Simulation summary

## CaSc₃Cu₈ (P3m1, trigonal)
r²SCAN results
mean Bader basin volume (Ca): 12.6 Å³
mean Bader basin volume (Sc): 12.0 Å³
mean Bader basin volume (Cu): 16.8 Å³

## Ba2Pd2GaAl (Ibam)
r2SCAN+rVV10 results
plasma frequency: 4.04 eV
rms Fermi velocity: 5.16 ×10⁵ m/s
resistivity times mean free path: 16.2 ×10⁻¹⁶ Ω m²
lowest plasma frequency: 1.75 eV
highest plasma frequency: 4.80 eV
resistivity times mean free path along best axis: 11.7 ×10⁻¹⁶ Ω m²

## LaAu₂InSn (P4/nmm, tetragonal)
HSE06 results
theoretical band gap: 0.00 eV

## RuZn₂Ga (P2₁/m, monoclinic)
r²SCAN results
colour CIELAB (L*): 75
colour CIELAB (a*): 1
colour CIELAB (b*): 4
colour CIELAB (C*): 4

## BaScIrO₆ (P312, trigonal)
r²SCAN results
gap slope with pressure: -4.0 meV/GPa
theoretical gap slope with log volume: 0.32 eV
theoretical least direct gap slope with log volume: 0.43 eV
log moment slope with log volume: 0.05
hydrostatic bulk modulus: 79.2 GPa

## brannerite-type CuV₂O₆ (C2/m, monoclinic)
HSE06 results
sizes of the largest moments within atomic spheres (Cu): 0.76 μB
expt.: CuV2O6 (triclinic, P-1): ordered moment = 0.7 μB (for Cu, 0 K, powder neutron diffraction with NMR extrapolation)

## BiInSn2Se5 (Cmc21)
r2SCAN+rVV10 results
electrons per atom (filled shells, Bi 6s): 2.0
band centre from the valence band top (filled shells, Bi 6s): -10.28 eV
electrons per atom (filled shells, Bi 6p): 2.3
electrons per atom (filled shells, In 5s): 1.0
band centre from the valence band top (filled shells, In 5s): -6.29 eV
electrons per atom (filled shells, In 5p): 1.6

## Y₄Ni₂Pd (I4̄2d, tetragonal)
r²SCAN results
unscreened plasma energy of free electrons: 1.95 eV
lowest plasmon: 11.83 eV
plasmonic quality −ε1/ε2 at 633 nm: 0.30
sunlight absorbed by an opaque piece: 40 %
daylight through a 10 nm film: 27 %
width of hyperbolic range: 0.00 eV

## Pt₂SeS (P4̄m2, tetragonal)
HSE06 results
theoretical band gap: 1.37 eV

## VMoPt₄ (Pmmm, orthorhombic)
r²SCAN results
volume: 14.8 Å³/atom

## Y₃Pd₃Ga₂ (Cmcm, orthorhombic)
r²SCAN results
reflectance (450 nm): 38 %
reflectance (550 nm): 63 %
reflectance (633 nm): 69 %
reflectance (650 nm): 69 %

## Fe₂Rh₃Pt₃ (Pmmm, orthorhombic)
r²SCAN results
site moments (Fe): 3.47 μB

## LaScZn₁₇ (R3m, rhombohedral)
r²SCAN results
plasma frequency: 4.01 eV
rms Fermi velocity: 6.68 ×10⁵ m/s
resistivity times mean free path: 21.2 ×10⁻¹⁶ Ω m²
lowest plasma frequency: 3.96 eV
highest plasma frequency: 4.11 eV
resistivity times mean free path along best axis: 21.0 ×10⁻¹⁶ Ω m²

## MoRhP (Pnma, orthorhombic)
r²SCAN results
resistivity times mean free path along worst axis: 44.5 ×10⁻¹⁶ Ω m²

## Rb2SnTeS2 (C2/m)
r2SCAN+rVV10 shifted to the HSE06 gap results
refractive index at long wavelengths: 2.11
electronic permittivity: 4.46
refractive index at 589 nm: 2.25
birefringence at long wavelengths: 0.313
birefringence at 589 nm: 0.439
onset of direct absorption at 1 per μm: 2.83 eV

## SmCuPb (P6₃mc, hexagonal)
r²SCAN results
mean Bader basin volume (Sm): 20.0 Å³
mean Bader basin volume (Cu): 18.8 Å³
mean Bader basin volume (Pb): 31.1 Å³

## RuRhPd (P4/nmm, tetragonal)
r²SCAN results
width of hyperbolic range: 0.00 eV
mean interband ε2 from 800 to 2500 nm: 107

## ScMn₆Sn₄Ge₂ (P6/mmm, hexagonal)
r²SCAN results
quadrupole coupling size (Mn): 38.0 MHz
highest NQR line (Mn): 10.5 MHz
field gradient Vzz (Ge): -11.6 ×10²¹ V/m²
field gradient's asymmetry (Ge): 0.45
quadrupole coupling size (Ge): 54.9 MHz
highest NQR line (Ge): 9.01 MHz

## ErPO₄ (I4₁/amd, tetragonal)
HSE06 results
remark: 4f levels left out
theoretical band gap: 8.09 eV

## AlH₂P₃O₁₀ (P2₁/c, monoclinic)
r²SCAN results
r2SCAN gap without the coupling: 6.75 eV

## Tl₂Cu₂Zr₃S₈ (C2/m, monoclinic)
r²SCAN results
electrons per atom (filled shells, Tl 6s): 1.9
band centre from the valence band top (filled shells, Tl 6s): -4.61 eV
electrons per atom (filled shells, Tl 6p): 0.9
electrons per atom (filled shells, Cu 3d): 9.6
band centre from the valence band top (filled shells, Cu 3d): -2.35 eV
electrons per atom (filled shells, Zr 4d): 2.7

## RbAs₂Cl₈ (C2/m, monoclinic)
r2SCAN+rVV10 results
electron mass (at 18° from [101]): 4.2 m_e
electron mass (along b): 23 m_e
electron mass (at 6° from [10−1]): 49 m_e

## Hf3AsP2 (P63/mmc)
r²SCAN results
states at Fermi level with spin-orbit coupling: 0.40 per eV per atom

## Ba2Cr2OSe2F2 (I4/mmm)
r²SCAN results
mean spins with what they induce (Cr): 3.86 μB

## Ca₃LaCr₂Ti₂O₁₂ (P1, triclinic)
r2SCAN+U results
distance to the next valence band of its spin: 0.06 eV

## YAuOSe (P21)
r2SCAN + spin-orbit coupling results
valence spin splitting: 11 meV
valence spin splitting coefficient α: 0.33 eV Å
conduction spin splitting: 40 meV
conduction spin splitting coefficient α: 0.49 eV Å

## Tl₃AgU₂S₆ (C2/m, monoclinic)
r2SCAN+rVV10 results
sizes of spin moments (with spin-orbit coupling, U): 1.76 μB

## PdPt14Sn (Amm2)
r²SCAN results
plasma frequency: 4.35 eV
rms Fermi velocity: 2.67 ×10⁵ m/s
resistivity times mean free path: 8.10 ×10⁻¹⁶ Ω m²
lowest plasma frequency: 2.45 eV
highest plasma frequency: 5.06 eV
resistivity times mean free path along best axis: 6.32 ×10⁻¹⁶ Ω m²

## Ca₄IrSn (C2/c, monoclinic)
r²SCAN results
theoretical band gap with spin-orbit coupling: 0.00 eV

## LaAu₂Zn₄ (Cmmm, orthorhombic)
r²SCAN results
permittivity at 633 nm (ε1): -6.7
permittivity at 633 nm (ε2): 20

## Ba₅YO₆ (C2/m, monoclinic)
r²SCAN results
theoretical band gap: 0.00 eV

## Rb₃Ag(SeO₄)₂ (P3̄m1, trigonal)
r²SCAN results
distance to the next valence band: 0.00 eV